Computed values

According to PBE, tetragonal RuCoPtIr in P4mm, No. 99 has a N(E) within ~0.2 eV of E_F of 1.142 states/eV per atom, a mean Fermi velocity ⟨v_F⟩ of 3.653 10⁵ m/s, a spin polarisation near the Fermi level of -27.55 % and a largest on-site spin moment of 1.440 μ_B.

At the PET-OMat-S (machine-learned potential) level, tetragonal ordered Mo0.5W0.5O3 in P4/mmm, No. 123 (+1.5% equibiaxial strain in (001), other strain components zero) (remark: without LO-TO splitting) shows a highest Γ-point phonon frequency of 850 1/cm.

According to PBEsol, rhombohedral Sc2AlBiO6 in R3, No. 146 ((0001) biaxial strain, ε = +1%) has a ΔE vs. the undeformed cell of 2.518 meV atom⁻¹ and an average in-plane stress (σ_xx + σ_yy)/2 (tensile > 0) of 3.632 GPa.

According to PBE+D3(BJ), trigonal ordered Hg0.5Cd0.5Se in P3m1, No. 156 has a formation energy per atom of -0.35 eV per atom.

According to HSE06@PBE, hexagonal ordered W0.5Mo0.5Se2 in P-6m2, No. 187 ((0001) biaxial strain, ε = -1%) has a calculated E_g^dir of 2.047 eV. When unstrained W0.5Mo0.5Se2 (alloy, P63/mmc) is measured, the smallest direct gap is 1.56 eV (optical absorption at room temperature).

At the PBEsol level, FeSb3 in Im-3 shows a mean atomic volume of 23.1 Å³/atom.

At the rigid-ion Morse (force field) level, tetragonal zirconium dioxide in P4_2/nmc, No. 137 (remark: doubtful) shows a K_0 of 303 GPa. In the lab, ZrO2 (ZrO2 type, 7-coordinated, P21/c) shows a bulk modulus of 210 GPa.

According to HSE06@PBE, tetragonal Ga4NPAs2 in I-4, No. 82 ((001) biaxial strain, ε = +1%) has a calculated band gap of 1.07 eV.

According to PBEsol, orthorhombic CrPbO4 in Cmmm, No. 65 ((001) biaxial strain, ε = -0.5%) has an a of 6.642 angstrom, a b-axis length of 6.688 angstrom, a length of lattice vector c of 3.146 angstrom, a calculated density of 7.679 g/cm3, an average distance from each atom to its closest neighbor of 1.944 angstrom and a min. Pb–1NN distance of 2.135 angstrom. In the lab, unstrained CrPbO4 (monoclinic, P21/c) shows a density of 6.12 g/cm³ (288 K).

According to SevenNet-l3i5 (machine-learned potential), Pb2TiNbO6 in P4/mmm has a minimum optical phonon frequency ω_min at the Γ point (imaginary modes negative) of -39.26 1/cm.

At the PBEsol level, rhombohedral HgZnSeTe in R3m, No. 160 shows an a of 4.290 angstrom, a length of lattice vector c of 21.34 angstrom, a calculated density of 6.919 g/cm3 and an average distance from each atom to its closest neighbor of 2.593 angstrom.

According to MACE-MPA-0 (machine-learned potential), trigonal AlYO3 in P3m1, No. 156 (remark: doubtful: it relaxed to a cell whose proportions differ from the given one's by over 8%) has a minimum optical phonon frequency ω_min at the Γ point (imaginary modes negative) of 125.9 1/cm.

At the LDA level, hexagonal IrRhCu6 in P-6m2, No. 187 shows a N(E) within ~0.2 eV of E_F of 0.903 states/eV per atom.

According to PBEsol, tetragonal yttrium niobate in P-4m2, No. 115 has a mean atomic volume of 11.3 Å³/atom. In the lab, YNbO4 (C2/c) shows a volume of 12.22 Å³/atom (diffraction).

According to PBEsol, TiTaNbCo9 in P4mm (+1.5% biaxial strain in the (110) plane) has a (110) out-of-plane strain of -0.898 %.

At the SevenNet-l3i5 (machine-learned potential) level, tetragonal MoPt2Ni3Si6 in P4mm, No. 99 (remark: without LO-TO splitting) shows a highest Γ-point phonon frequency of 445 1/cm.

At the SevenNet-l3i5 (machine-learned potential) level, tetragonal Hf2ZrNbO8 in P-4m2, No. 115 (remark: without LO-TO splitting) shows a highest Γ-point phonon frequency of 645 1/cm.

According to PBEsol, alpha-beryllium sulfate (under uniaxial strain of -3% in the [110] direction) has a mean atomic volume of 11.6 Å³/atom. Measurements on unstrained BeSO4 (I-4) find a volume of 11.59 Å³/atom (diffraction).

According to GFN1-xTB (tight binding), 2H-silicon carbide in P6_3mc, No. 186 (wurtzite starting geometry) has an E − E(Pmma) of -538.7 meV atom⁻¹.

At the PET-OMat-S (machine-learned potential) level, karelianite (vanadium(III) oxide) (under uniaxial strain of -1% in the [1-100] direction) shows a mean atomic volume of 10.7 Å³/atom. As measured, unstrained V2O3 (R-3c) has a volume of 9.88 Å³/atom (diffraction).

At the PBE level, orthorhombic ordered Si0.5Ge0.5 in Pmma, No. 51 (remark: without LO-TO splitting) shows a highest Γ-point phonon frequency of 467 1/cm. When Si0.5Ge0.5 (diamond-type random alloy, Fd-3m) is measured, the highest zone-centre phonon is 490 cm⁻¹ (film, 300 K, Raman scattering).

According to r2SCAN, YScInN3 in P3m1 (+3% biaxial strain in the (0001) plane) has a relative permittivity ε_r (electronic contribution, averaged over directions) of 8.532.

According to PBEsol, T2-MgAl2C2 in P-3m1, No. 164 has a calculated E_g^dir of 2.926 eV.

At the r2SCAN level, CaCH2O3Cl in C2/m (-1% biaxial strain in the (001) plane) (remark: doubtful) shows a reciprocal of the direction-averaged inverse hole effective mass of 2.743 mₑ.

At the PBE level, MnP-type NiSi in Pnma (+3% biaxial strain in the (001) plane, other dimensions held) shows a minimum optical phonon frequency ω_min at the Γ point (imaginary modes negative) of 137.4 1/cm.

According to PBE, tetragonal CuCd2GaS4 in I-42m, No. 121 ((100) biaxial strain, ε = -3.6%) has a length of lattice vector c of 10.98 angstrom, a calculated density of 4.630 g/cm3, an average distance from each atom to its closest neighbor of 2.371 angstrom, a min. S–1NN distance of 2.318 angstrom, a maximum first-shell bond length around sulfur of 2.530 angstrom and a (100) out-of-plane strain of 4.675 %.

According to PBE, MoFeAl6 in C2/m has a N(E) within ~0.2 eV of E_F of 0.520 states/eV per atom.

At the PET-MAD-S 1.6 (machine-learned potential) level, YSc4N5 in Immm (-2% biaxial strain in the (100) plane) shows a ΔE vs. the undeformed cell of 13.54 meV atom⁻¹ and an average in-plane stress (σ_xx + σ_yy)/2 (tensile > 0) of -9.396 GPa.

At the PBEsol level, zinc-blende copper(I) bromide shows a calculated E_g^dir of 0.441 eV. Measurements on it find a band gap of 3.08 eV (direct).

According to LDA, monoclinic In3Ga2AlSb6 in Cm, No. 8 has a calculated band gap of 0.00 eV.

According to PBEsol, rhombohedral Zn2GaAl3O8 in R-3m, No. 166 has a K_0 of 198 GPa.

According to PBE+SOC, cubic perovskite BaMoO3 ((110) biaxial strain, ε = +3%) has a N(E) within ~0.2 eV of E_F of 0.401 states/eV per atom.